[MACE-MPA-0 (machine-learned potential)] GaZnAg2 [I-4m2]: E_f = -0.03 eV atom⁻¹
[optB88-vdW] SnCdAsSb [R3m]: E_f = -0.04 eV atom⁻¹
[GGA-PBEsol] AgScS2 [R-3m]: E_f = -1.23 eV atom⁻¹
[LDA] β-Si3N4 [P63/m] (remark: doubtful: it includes the strain energy of another functional's geometry): E_f = -1.48 eV atom⁻¹; vs observed: formation enthalpy = -828 kJ/mol, or -1.226 eV/atom (powder, 298.15 K, fluorine combustion calorimetry)